B4PAsSb2 [P3m1]
functional: DFT (PBEsol)
shear modulus (Hill average): 105.5 GPa
Young's modulus (Hill average): 246.8 GPa
elastic constant C11: 276.0 GPa
elastic constant C12: 54.74 GPa
elastic constant C13: 31.43 GPa

wurtzite InAs [P63mc]
functional: GFN1-xTB (tight binding)
shear modulus (Hill average): 14.56 GPa
Young's modulus (Hill average): 40.00 GPa
elastic constant C11: 72.76 GPa
elastic constant C12: 44.92 GPa
elastic constant C13: 37.64 GPa
elastic constant C33: 91.09 GPa
experiment: InAs (F-43m): shear modulus = 29.5 GPa (isotropic average of measured elastic constants), Young's modulus = 74 GPa

Sn3STe2 [P-3m1]
functional: SevenNet-l3i5 (machine-learned potential)
shear modulus (Hill average): 21.60 GPa
Young's modulus (Hill average): 55.72 GPa
elastic constant C11: 71.30 GPa
elastic constant C12: 26.64 GPa
elastic constant C13: 35.10 GPa
elastic constant C33: 60.82 GPa

CsFeTe2 [C2/c]
functional: PET-OMat-S (machine-learned potential)
shear modulus (Hill average): 3.87 GPa
Young's modulus (Hill average): 10.22 GPa
Poisson's ratio (Hill average): 0.322
longitudinal speed of sound in a polycrystal: 1.772 km/s
transverse speed of sound in a polycrystal: 0.908 km/s
elastic Debye temperature: 89.04 K

cubic PbHfO3
functional: DFT (PBE)
shear modulus (Hill average): 86.06 GPa
Young's modulus (Hill average): 220.1 GPa
elastic constant C11: 324.4 GPa
elastic constant C12: 86.46 GPa
elastic constant C44: 69.13 GPa

CaMgPt3O8 [R3m]
functional: MACE-MPA-0 (machine-learned potential)
shear modulus (Hill average): 38.94 GPa
Young's modulus (Hill average): 105.3 GPa
elastic constant C11: 220.4 GPa
elastic constant C12: 109.8 GPa
elastic constant C13: 68.94 GPa
elastic constant C33: 159.4 GPa

TlIn3N4 [P3m1]
functional: SevenNet-0 (machine-learned potential)
shear modulus (Hill average): 42.10 GPa
Young's modulus (Hill average): 111.5 GPa
elastic constant C11: 168.9 GPa
elastic constant C12: 85.30 GPa
elastic constant C13: 68.43 GPa
elastic constant C33: 172.8 GPa

RuTe2 [Pa-3]
functional: PET-OMat-S (machine-learned potential)
shear modulus (Hill average): 75.41 GPa
Young's modulus (Hill average): 184.9 GPa
elastic constant C11: 237.3 GPa
elastic constant C12: 50.17 GPa
elastic constant C44: 65.26 GPa
Poisson's ratio (Hill average): 0.226

hexagonal-diamond Ge [P63/mmc]
functional: GFN1-xTB (tight binding)
shear modulus (Hill average): 31.33 GPa
Young's modulus (Hill average): 81.76 GPa
energy relative to the diamond structure: 6.06 meV/atom
experiment: Ge (Fd-3m): shear modulus = 54.8 GPa, Young's modulus = 130 GPa

wurtzite ZnTe
functional: DFT (PBEsol)
shear modulus (Hill average): 23.71 GPa
Young's modulus (Hill average): 61.48 GPa
elastic constant C11: 84.57 GPa
elastic constant C12: 37.62 GPa
elastic constant C13: 27.32 GPa
experiment: ZnTe (F-43m): shear modulus = 23.5 GPa, Young's modulus = 61 GPa (literature aggregate value)

FeCoPd2 [Pmmm]
functional: EAM (force field)
shear modulus (Hill average): 59.02 GPa
Young's modulus (Hill average): 160.1 GPa
Poisson's ratio (Hill average): 0.356
longitudinal speed of sound in a polycrystal: 5.076 km/s
transverse speed of sound in a polycrystal: 2.397 km/s
elastic Debye temperature: 339.5 K

YH2Cl [P6/mmm]
functional: PET-OMAD-S (machine-learned potential)
shear modulus (Hill average): 26.19 GPa
Young's modulus (Hill average): 68.77 GPa
elastic constant C11: 127.4 GPa
elastic constant C12: 21.76 GPa
elastic constant C13: 6.76 GPa
elastic constant C33: 243.1 GPa

Ba2HfO4 [I4/mmm], 4 GPa
functional: DFT (PBE)
shear modulus (Hill average): 63.61 GPa
Young's modulus (Hill average): 164.0 GPa
elastic constant C11: 254.9 GPa
elastic constant C12: 66.61 GPa
elastic constant C13: 75.95 GPa

Zn4HfSnO8 [P2/m]
functional: MACE-MPA-0 (machine-learned potential)
shear modulus (Hill average): 57.21 GPa
Young's modulus (Hill average): 152.6 GPa
Poisson's ratio (Hill average): 0.333
longitudinal speed of sound in a polycrystal: 5.831 km/s
transverse speed of sound in a polycrystal: 2.916 km/s
elastic Debye temperature: 424.1 K

Ti3CN2 [P-3m1]
functional: MACE-MPA-0 (machine-learned potential)
shear modulus (Hill average): 191.2 GPa
Young's modulus (Hill average): 465.2 GPa
elastic constant C11: 524.0 GPa
elastic constant C12: 145.1 GPa
elastic constant C13: 156.1 GPa
elastic constant C33: 498.5 GPa

CaTiO3 [Pm-3m], in the SrTiO3 lattice
functional: DFT (PBEsol)
shear modulus (Hill average): 99.77 GPa
Young's modulus (Hill average): 247.5 GPa
elastic constant C11: 306.1 GPa
elastic constant C12: 85.33 GPa
elastic constant C44: 93.25 GPa
experiment: CaTiO3 (perovskite, Pnma): shear modulus = 104 GPa (isotropic aggregate value)

cubic BaSnO3 [Pm-3m]
functional: DFT (PBE)
shear modulus (Hill average): 88.84 GPa
Young's modulus (Hill average): 218.0 GPa
elastic constant C11: 247.9 GPa
elastic constant C12: 75.74 GPa
elastic constant C44: 90.72 GPa
Poisson's ratio (Hill average): 0.227
experiment: shear modulus = 99.9 GPa (ceramic, 298 K, 95% dense), Young's modulus = 244 GPa (cubic, ceramic), Poisson's ratio = 0.22 (cubic, ceramic)

t-ZrO2
functional: optB88-vdW
shear modulus (Hill average): 60.19 GPa
Young's modulus (Hill average): 161.9 GPa
elastic constant C11: 345.5 GPa
elastic constant C12: 213.0 GPa
elastic constant C13: 56.54 GPa
experiment: Young's modulus = 210 GPa (tetragonal, ceramic, Y2O3-stabilised (Y-TZP)); ZrO2 (monoclinic, P21/c): shear modulus = 96 GPa (polycrystal, 298 K)

RbTi2CP [P4mm]
functional: PET-MAD-S 1.6 (machine-learned potential)
shear modulus (Hill average): 15.98 GPa
Young's modulus (Hill average): 43.19 GPa
elastic constant C11: 106.0 GPa
elastic constant C12: 58.23 GPa
elastic constant C13: 17.01 GPa
elastic constant C33: 66.54 GPa

t-Te
functional: PBE+D3(BJ)
shear modulus (Hill average): 24.03 GPa
Young's modulus (Hill average): 59.18 GPa
elastic constant C11: 55.28 GPa
elastic constant C12: 12.28 GPa
elastic constant C13: 33.68 GPa
elastic constant C33: 87.48 GPa
experiment: shear modulus = 15.7 GPa (291 K), Young's modulus = 41 GPa, C11 = 33 GPa, C12 = 8.6 GPa (trigonal, adiabatic), C13 = 25.7 GPa (trigonal, single crystal, 298 K), C33 = 70.8 GPa (single crystal)

GaB2N2Sb [Cm]
functional: PET-OMAD-S (machine-learned potential)
shear modulus (Hill average): 38.56 GPa
Young's modulus (Hill average): 94.78 GPa
Poisson's ratio (Hill average): 0.229
longitudinal speed of sound in a polycrystal: 4.987 km/s
transverse speed of sound in a polycrystal: 2.957 km/s
elastic Debye temperature: 394.2 K

hcp Ni [P63/mmc]
functional: ADP (force field)
shear modulus (Hill average): 69.76 GPa
Young's modulus (Hill average): 182.5 GPa
energy relative to the fcc structure: 22.13 meV/atom
Poisson's ratio (Hill average): 0.308
longitudinal speed of sound in a polycrystal: 5.314 km/s
transverse speed of sound in a polycrystal: 2.799 km/s
experiment: Ni (Fm-3m): Young's modulus = 207 GPa, transverse speed of sound = 3 km/s (approximate); Ni (fcc, Fm-3m): shear modulus = 79 GPa (commercial purity), Poisson's ratio = 0.31; Ni (phase not stated): longitudinal speed of sound = 6.04 km/s (bulk (plate) velocity)

CSi3 [P-4m2]
functional: PET-MAD-S 1.6 (machine-learned potential)
shear modulus (Hill average): 78.48 GPa
Young's modulus (Hill average): 195.1 GPa
elastic constant C11: 183.8 GPa
elastic constant C12: 68.50 GPa
elastic constant C13: 98.82 GPa
elastic constant C33: 273.4 GPa

WMoS2Se2 [P-6m2]
functional: rev-vdW-DF2
shear modulus (Hill average): 37.56 GPa
Young's modulus (Hill average): 91.51 GPa
elastic constant C11: 206.2 GPa
elastic constant C12: 46.60 GPa
elastic constant C13: 11.46 GPa

Sc2GaAlO6 [R3]
functional: MACE-MPA-0+D3(BJ) (machine-learned potential)
shear modulus (Hill average): 86.84 GPa
Young's modulus (Hill average): 226.7 GPa
elastic constant C11: 334.0 GPa
elastic constant C12: 157.3 GPa
elastic constant C13: 117.6 GPa
elastic constant C33: 301.0 GPa

RbCOF3 [P21/c]
functional: DFT (PBEsol)
shear modulus (Hill average): 5.54 GPa
Young's modulus (Hill average): 14.77 GPa
Poisson's ratio (Hill average): 0.333
longitudinal speed of sound in a polycrystal: 2.724 km/s
transverse speed of sound in a polycrystal: 1.362 km/s

Mg2Pt3O8 [P63mc]
functional: PET-OMAD-S (machine-learned potential)
shear modulus (Hill average): 58.34 GPa
Young's modulus (Hill average): 153.0 GPa
elastic constant C11: 294.7 GPa
elastic constant C12: 133.3 GPa
elastic constant C13: 87.13 GPa
elastic constant C33: 134.1 GPa

TaTe4 [P4/mcc]
functional: DFT (PBEsol)
shear modulus (Hill average): 19.88 GPa
Young's modulus (Hill average): 51.21 GPa
elastic constant C11: 76.27 GPa
elastic constant C12: 31.53 GPa
elastic constant C13: 12.32 GPa
elastic constant C33: 97.24 GPa

AlSbP2F2 [P2/m]
functional: PET-MAD-S 1.6 (machine-learned potential)
shear modulus (Hill average): 21.22 GPa
Young's modulus (Hill average): 56.52 GPa

Si2SnGeO8 [Cmm2]
functional: MACE-MPA-0 (machine-learned potential)
shear modulus (Hill average): 144.2 GPa
Young's modulus (Hill average): 357.6 GPa
Poisson's ratio (Hill average): 0.240
longitudinal speed of sound in a polycrystal: 8.788 km/s
transverse speed of sound in a polycrystal: 5.140 km/s
elastic Debye temperature: 800.6 K

InAl2Sb3 [P3m1]
functional: PET-OMAD-S (machine-learned potential)
shear modulus (Hill average): 25.14 GPa
Young's modulus (Hill average): 63.88 GPa
elastic constant C11: 84.21 GPa
elastic constant C12: 27.94 GPa
elastic constant C13: 25.21 GPa
elastic constant C33: 92.61 GPa

Ni2AgCuIn2 [Amm2]
functional: MACE-MPA-0 (machine-learned potential)
shear modulus (Hill average): 26.34 GPa
Young's modulus (Hill average): 71.56 GPa